Calculated properties

DFT (r2SCAN) predicts that a sheet of La2GeBr2 (+2.4% biaxial strain in its plane) has an ionization potential of 4.9 eV. DFT (PBE) predicts that tetragonal GaAlSb₂ (P4̄m2, #115) (ε = +3% along [110], all other strain components zero) has an average distance from each atom to its closest neighbor of 2.720 Å, a shortest Ga–neighbor distance in the first coordination shell of 2.721 Å and a d_max from Ga to its first coordination shell of 2.721 Å. MACE-MPA-0+D3(BJ) (machine-learned potential) gives trigonal lanthanum yttrium sulfide (P3m1, #156) (uniaxial strain ∥ [112̄0]: -0.5%) a lowest zone-center optical phonon frequency (negative if imaginary) of 73.81 cm⁻¹. DFT (r2SCAN) gives rhombohedral CdZnAsBr (R3m, #160) (lattice fixed to that of CdZnAsI) a calculated bandgap of 0.0 eV. PET-OMAD-S (machine-learned potential) gives tetragonal Co₂ZrSi₂ (I4/mmm, #139) (uniaxial strain ∥ [001]: -1.5%) a mean atomic volume of 13 Å³/atom. vdW-DF-cx gives a 2D slab of magnesium diiodide (uniaxial strain εyy = +0.8%, y in-plane and ⊥ shortest lattice vector) an ionization potential of 6.2 eV. DFT (LDA) gives a 2D slab of Pb₂SSe (remark: doubtful) an ionization potential of 4.5 eV. SevenNet-l3i5 (machine-learned potential) predicts that rhombohedral lithium osmate (R3̄c, #167) has a compression modulus of 163 GPa. DFT (PBEsol) gives trigonal Au₅CuSn₆ (P3̄m1, #164) ((0001) plane strained biaxially by +1.6%, remaining dimensions unchanged) a near-Fermi-level density of states (DOS, window half-width ≈ 0.4 eV) of 0.346 states/eV per atom, a ΔE vs. the undeformed cell of 6.918 meV per atom and an average in-plane stress (tensile positive) of 2.971 GPa. DFT (r2SCAN) predicts that trigonal HfZr₂N₃ (P3̄m1, #164) (uniaxial strain ∥ [112̄0]: -0.5%) has an average Poisson strain of 0.104 %. rev-vdW-DF2 predicts that orthorhombic WMo (Pmm2, #25) (uniaxial strain ∥ [010]: -1.2%) has a calculated bandgap of 0.0 eV. DFT (r2SCAN) predicts that monoclinic Ge₃Sn (P2/m, #10) (remark: without LO-TO splitting) has a top zone-centre optical mode of 280 cm⁻¹. DFT (PBE) gives 4H-germanium (P6₃/mmc, #194) ((0001) in-plane biaxial strain of +1.2%) a (0001) out-of-plane strain of -0.481 %. WC predicts that trigonal InGaN₂ (P3m1, #156) ((101̄0) in-plane biaxial strain of +1.5%) has a calculated bandgap of 0.0 eV. As measured, In0.5Ga0.5N (alloy, wurtzite, P63mc) has a band gap of 1.75 eV (film, 295 K, optical absorption). DFT (r2SCAN) gives hexagonal Ta₂NbV₃N₆ (P6̄, #174) ((0001) in-plane biaxial strain of +1%) a mean atomic volume of 11 Å³/atom. DFT (PBE) predicts that rhombohedral Ge₂SeTe (R3̄m, #166) has a calculated bandgap of 0.1 eV.